Calculated properties

DFT-r2SCAN run on titania(B), uniaxially strained by +1% along [010] (remark: without LO-TO splitting) finished: highest zone-center phonon = 848 cm⁻¹; vs lab value: TiO2 (C2/m): highest zone-centre phonon 857 cm⁻¹ (nanostructure, Raman spectroscopy)
rVV10 run on Mo₂PtS₆ [C2/m] finished: volume = 19.1 Å³ per atom
MS-PBEl run on AuSnSb [P3m1], at 1.5 GPa finished: density of states within about 0.2 eV of the Fermi level = 0.417 states/eV per atom, mean Fermi velocity = 11.63 10⁵ m/s
rVV10 run on TlHS [P1̄] (remark: doubtful) finished: lattice constant c = 9.988 Å
DFT-PBEsol run on LiCd₂InTe₃Se [Cm] finished: formation energy = -0.53 eV per atom
DFT-PBEsol run on ZnCd2Te3 [P3m1] finished: lowest optical phonon at the zone centre (negative if imaginary) = 19.91 cm⁻¹
DFT-r2SCAN run on FeCu₄In [F4̄3m] (remark: not the ground state) finished: elastic constant C44 = 49.89 GPa, largest spin moment on one atom = 3.289 μB, Poisson's ratio (Hill average) = 0.346, longitudinal speed of sound in a polycrystal = 4.686 km/s, transverse speed of sound in a polycrystal = 2.274 km/s, elastic Debye temperature = 319.7 K
DFT-r2SCAN run on La₂Ru₃Co [R3̄m] finished: magnetic moment = 0.14 μB per atom
WC run on 3R-LaCuO₂, under uniaxial strain of +3% in the [112̄0] direction, other dimensions fixed (remark: without LO-TO splitting) finished: highest zone-center phonon = 623 cm⁻¹; vs lab value: unstrained LaCuO2 (3-layer polytype, R-3m): highest zone-centre phonon 652 cm⁻¹ (powder, Raman)
DFT-PBEsol run on Cd4SnTe5 [R3m] finished: electron effective mass = 0.14 electron masses
DFT-r2SCAN run on CoNiB₂ [Amm2] finished: lattice constant a = 2.972 Å, lattice constant b = 2.894 Å, lattice constant c = 7.208 Å, density = 7.458 g/cm³, mean distance to the nearest neighbour = 1.930 Å, shortest distance from Co to its first shell of neighbours = 2.073 Å
DFT-HSE06 run on InAl3AsSb3 [Amm2] finished: theoretical smallest direct gap = 1.023 eV
PET-MAD-S 1.6 (machine-learned potential) run on CaScS₂ [P4/mmm] finished: shear modulus (Hill average) = 48.35 GPa, Young's modulus (Hill average) = 119.7 GPa, elastic constant C11 = 134.1 GPa, elastic constant C12 = 72.37 GPa, elastic constant C13 = 24.39 GPa, elastic constant C33 = 175.9 GPa
PET-MAD-S 1.6 (machine-learned potential) run on Pd₇In [I4/mmm] finished: elastic constant C44 = 68.28 GPa, Poisson's ratio (Hill average) = 0.375, longitudinal speed of sound in a polycrystal = 4.306 km/s, transverse speed of sound in a polycrystal = 1.926 km/s, elastic Debye temperature = 259.9 K
rVV10 run on PdSe2 [P21/c], -1% biaxial strain in the (001) plane (remark: without LO-TO splitting) finished: highest zone-center phonon = 232 cm⁻¹; vs lab value: unstrained PdSe2 (orthorhombic puckered pentagonal layered, Pbca): highest zone-centre phonon 271.5 cm⁻¹ (300 K, Raman)
DFT-HSE06 run on Zn4AsPN6 [Cm] finished: lattice constant a = 5.524 Å, lattice constant b = 9.484 Å, lattice constant c = 5.036 Å, density = 5.683 g/cm³, mean distance to the nearest neighbour = 1.794 Å, β of the conventional cell = 90.28 °
DFT-PBEsol run on Ag₃BiS₄ [I4̄2m] finished: bulk modulus = 63 GPa
DFT-PBEsol run on HgMgC₄N₄S₄ [I4̄] finished: lowest optical phonon at the zone centre (negative if imaginary) = 35.13 cm⁻¹, mean electronic relative permittivity = 3.287, long-wavelength refractive index (mean over directions) = 1.813, birefringence (extraordinary less ordinary index) = -0.143
PET-MAD-S 1.6 (machine-learned potential) run on Sr₂Ca₄TeSe₅ [C2] finished: volume = 28.8 Å³ per atom
DFT (LDA) run on PdPt₅Ag₂ [P2/m] (remark: doubtful: it includes the strain energy of another functional's geometry) finished: formation energy = 0.00 eV per atom
BEEF-vdW run on HgTe (mercuric telluride) [F4̄3m], ε_biax = -4.5% in the (001) plane, all other strains zero finished: lowest optical phonon at the zone centre (negative if imaginary) = 110.7 cm⁻¹
DFT-r2SCAN run on LuCoC2 [Amm2] finished: lattice constant a = 3.435 Å, lattice constant b = 4.443 Å, lattice constant c = 5.910 Å, density = 9.498 g/cm³, mean distance to the nearest neighbour = 1.806 Å, shortest distance from C to its first shell of neighbours = 1.376 Å; vs lab value: a = 3.423, b = 4.489, c = 5.992 Å (orthorhombic CeNiC2-type, 298 K, Amm2 setting, single crystal XRD, on the paper's own axes)
TM run on β-cuprous mercuric iodide [I4̄2m] finished: theoretical band gap = 0.77 eV; vs lab value: Cu2HgI4 (I-42m): band gap 1.96 eV (film, optical measurement)
optB86b-vdW run on NbSe₂IBr [P1̄] finished: theoretical band gap = 0.93 eV